Computed values

| compound | space group | case | functional | remark | top optical phonon [cm⁻¹] | observed |
|---|---|---|---|---|---|---|
| antiperovskite Mn3InN | - | - | r²SCAN | without LO-TO splitting | 540 | - |
| Pt3Pd | I4/mmm | - | PBEsol | without LO-TO splitting | 209 | - |
| LaNbO4 | P2/c | - | PET-OMAD-S (machine-learned potential) | without LO-TO splitting | 749 | LaNbO4 (C2/c): highest zone-centre phonon 803 cm⁻¹ (at room temperature, by Raman spectroscopy, on a polycrystal) |
| ordered Ta5Mo0.5W0.5 | C2/m, monoclinic | (001) in-plane biaxial strain of +1.5% | EAM (force field) | without LO-TO splitting | 195 | - |
| Sc3Mn2Pd | P4/mmm, tetragonal | - | r²SCAN | without LO-TO splitting | 232 | - |
| ordered Cd0.5Zn0.5Al2O4 | R3m, rhombohedral | - | PBEsol | without LO-TO splitting | 818 | - |
| NaAgC2 | P4/mmm, tetragonal | - | vdW-DF2 | without LO-TO splitting | 1964 | highest zone-centre phonon 1965 cm⁻¹ (powder, Raman) |
| CaInCrF6 | P312 | - | PBEsol | without LO-TO splitting | 495 | - |
| ordered ZnS0.75Se0.25 | P-4m2, tetragonal | under 8 GPa | HSE06 | without LO-TO splitting | 364 | - |
| rutile tin dioxide | - | +1.6% [110] uniaxial strain | BEEF-vdW | without LO-TO splitting | 690 | unstrained SnO2 (rutile, P42/mnm): highest zone-centre phonon 782 cm⁻¹ (single crystal, B2g) |
| monoclinic HfO2 | P21/c | -2% biaxial strain in the (010) plane | r²SCAN | without LO-TO splitting | 779 | unstrained HfO2 (P21/c): highest zone-centre phonon 773 cm⁻¹ (Raman scattering) |
| InGa3Te3Se | P3m1 | +1.5% biaxial strain in the (0001) plane, other dimensions held | HSE06+D3 | without LO-TO splitting | 284 | - |
| Au4CaSb2 | R-3m | - | PBEsol | without LO-TO splitting | 164 | - |
| ZrCo2P2 | P-3m1, trigonal | +3% [11-20] uniaxial strain, lateral dimensions fixed | r²SCAN | without LO-TO splitting | 390 | - |
| Heusler ZrRu2Sn | - | (001) in-plane biaxial strain of +1% | r²SCAN | without LO-TO splitting | 215 | - |
| InGa2P3 | I-4m2, tetragonal | (001) in-plane biaxial strain of +1.2% | PBEsol | without LO-TO splitting | 350 | - |
| ZrNb2W3 | P4/mmm, tetragonal | - | HSE06 | without LO-TO splitting | 253 | - |
| MgCd5S6 | Cm, monoclinic | - | r²SCAN | without LO-TO splitting | 336 | - |
| ordered Na0.5Li0.5TaS2 | P-3m1, trigonal | (0001) in-plane biaxial strain of -1.5% | PBEsol | without LO-TO splitting | 442 | - |
| B19 MoPt | - | +1.2% shear deformation between [010] and [001] | MEAM (force field) | without LO-TO splitting | 338 | - |
| Al6N5As | P31m, trigonal | - | r²SCAN | without LO-TO splitting | 725 | - |
| InScCu2O2Te2 | P4mm, tetragonal | under 5 GPa | PBEsol | without LO-TO splitting | 525 | - |
| HfAg | P21/m, monoclinic | - | HSE12s | without LO-TO splitting | 181 | - |
| Nb3Ru4Ag | I4/mmm, tetragonal | - | HSE06 | without LO-TO splitting | 276 | - |
| KLuO2 | P63/mmc, hexagonal | +2.25% shear deformation between [1-100] and [11-20] | r²SCAN | without LO-TO splitting | 511 | - |
| Na2SrPbCl6 | R3, rhombohedral | +3.38% shear deformation between [11-20] and [1-100] | r²SCAN | without LO-TO splitting | 221 | - |
| RbLi2BiBr3Cl3 | P1, triclinic | (100) in-plane biaxial strain of -0.5% | PBEsol | without LO-TO splitting | 284 | - |
| NaSnH | P21/m, monoclinic | - | r²SCAN | without LO-TO splitting | 1463 | - |
| Y2RuCoZn | Imm2, orthorhombic | - | r²SCAN | without LO-TO splitting | 224 | - |
| Ba4GeP | P4/mmm, tetragonal | +3.6% shear deformation between [110] and [001] | r²SCAN | without LO-TO splitting | 188 | - |
| Zr3C2 | P-3m1, trigonal | - | rev-vdW-DF2 | without LO-TO splitting | 565 | - |
| GaAlAsN | P3m1, trigonal | - | r²SCAN | without LO-TO splitting | 679 | - |